Formula	Space group	System	experimental value	Theory	Remark	Result
clean amorphous InGaZnO$_4$ surface	-	F atom (bonded to Si, and to In of the surface) of intact adsorbed SiF4, coverage 0.86 per nm²	-	HSE06 ΔSCF on r2SCAN+rVV10 geometries	its lab check passed, but had no case like this; one small patch, and a learned potential made the glass	F 1s core ionization energy (relative to the vacuum level of the surface with no adsorbate, calibrated using one experimental peak) 691.41 eV
Pt$_3$Sb$_2$	Ibam, No. 72	r2SCAN structure, axes c < a < b	-	LAK	-	specific Sharvin conductance, (001) plane 0.335 ×10¹⁵ S/m²; specific Sharvin conductance, (100) plane 0.270 ×10¹⁵ S/m²; specific Sharvin conductance, (010) plane 0.302 ×10¹⁵ S/m²; specific Sharvin conductance, (110) plane 0.301 ×10¹⁵ S/m²; specific Sharvin conductance, (101) plane 0.312 ×10¹⁵ S/m²; specific Sharvin conductance, (011) plane 0.335 ×10¹⁵ S/m²
SiC	P6$_3$mc, No. 186	4H polytype, in tension along [10-11], other stresses relaxed	-	r2SCAN meta-GGA	on a k-mesh that may miss the band edges	calculated bandgap under a tensile strain of 0% 2.61 eV; calculated bandgap under a tensile strain of 1% 2.55 eV; calculated bandgap under a tensile strain of 2.5% 2.45 eV; calculated bandgap under a tensile strain of 5% 2.20 eV; calculated bandgap under a tensile strain of 7.5% 1.90 eV; calculated bandgap under a tensile strain of 10% 1.57 eV
IrSi (1 0 2) surface	Pnma, No. 62	outer planes as cut: Ir/Ir/Si/Ir at depths of 0.0/0.5/1.1/1.4 Å, axes: 5.6 × 3.3 × 6.3 Å	IrSi (Pnma): work function = 5.08 eV (photoemission in UHV)	rev-vdW-DF2	not checked against measurements	E$_{vac}$ − E$_F$ 4.9 eV
SiCl/Cu(111)	-	0.9 nm² cell	-	rev-vdW-DF2	-	electron work function at a surface coverage of 1.1 nm⁻² 5.07 eV; average QTAIM (Bader) charge per adsorbate at 1.1 nm⁻² 0.23 e; electron work function at a surface coverage of 3.3 nm⁻² 5.38 eV; average QTAIM (Bader) charge per adsorbate at 3.3 nm⁻² 0.07 e; electron work function at a surface coverage of 4.4 nm⁻² 5.43 eV; average QTAIM (Bader) charge per adsorbate at 4.4 nm⁻² 0.04 e
amorphous In-Ga-Zn-O (In:Ga:Zn = 1:1:2)	-	Ga atom (bonded to 4 O; 3.83 Å from the defect) at interstitial H (charge -1; as a hydroxyl; nearest metals Ga at 2.4 Å, In at 2.7 Å, In at 2.8 Å, Zn at 3.0 Å and In at 3.0 Å)	-	r2SCAN meta-GGA	such values missed their lab check; a learned potential made the glass; it may ionize in a larger cell; metals trap two of the electrons, and in HSE06 such forms are almost never as stable as charge +1; includes a lasting rearrangement of the glass	⁷¹Ga C_Q -10.7 MHz; asymmetry parameter η of the electric field gradient tensor 0.70
an O vacancy with added 2 F near the interface of amorphous SiO2 on amorphous InGaZnO4	-	1.2 Å into the amorphous InGaZnO4 from interface 2	-	r2SCAN meta-GGA	one site in one model; includes a wider rearrangement of the stack; a lower structure may be missing; not checked against measurements	energy change on passivation, atoms exchanged with F$_2$ molecules, Fermi level at midgap of amorphous InGaZnO$_4$ (negative if exothermic) -6.67 eV; ΔE for passivation by 2 HF with H$_2$ released, negative if exothermic, E$_F$ at mid-gap of a-InGaZnO$_4$ -1.03 eV
Al(C$_2$H$_5$)F$_2$(ads) → Al(C$_2$H$_5$)F(ads) + F(ads) on IrAl(110) with mixed Al/Ir termination	-	-	-	rev-vdW-DF2	this method puts whole depositions too far uphill	Δ$_r$E for separately adsorbed species 0.69 eV
SiH3Me adsorbed on α-cristobalite SiO2(101) with 4.9 single silanols per nm²	-	coverage 0.61 per nm², intact	-	r2SCAN+rVV10	-	adsorption-induced deformation energy of the surface 0.02 eV; molecular deformation energy on adsorption 0.01 eV; E$_{int}$ between the deformed adsorbate and surface -0.35 eV; nonlocal dispersion component of E$_{ads}$ -0.16 eV
Si	-	Zn–C complex ($\mathrm{Zn_{Si}}$–$\mathrm{C_{Si}}$), net spin 1 μB at charge -1 and 0 μB at charge -2	-	r2SCAN meta-GGA	such values missed their lab check	emission linewidth at 0 K for electron capture by the -1 charge state 0.13 eV; emission linewidth at 0 K for hole capture by the -2 charge state 0.06 eV
amorphous HfO$_2$ with 6.7 OH per 100 Å² of surface	-	dicarbonyl(cyclopentadienyl)(ethyl)ruthenium adsorbed, 1.19 nm² cell, gas at 10 Pa	-	transition-state theory on ωB97M-V//r2SCAN+rVV10	not checked against measurements; one patch of a glass that a learned potential made	log10 θ$_{eq}$ of the intact molecule at 250 °C, neglecting reactions -4.6
InP	-	Ir substituting for In ($\mathrm{Ir_{In}}$), net spin 2 μB at charge 0 and 3 μB at charge -1	-	HSE06 hybrid DFT	the spin is unsure; from an extrapolated curve; such barriers missed their lab check, and real ones can be far lower	classical h⁺ capture barrier (CCD curve crossing, q$_{initial}$ = -1) 1.15 eV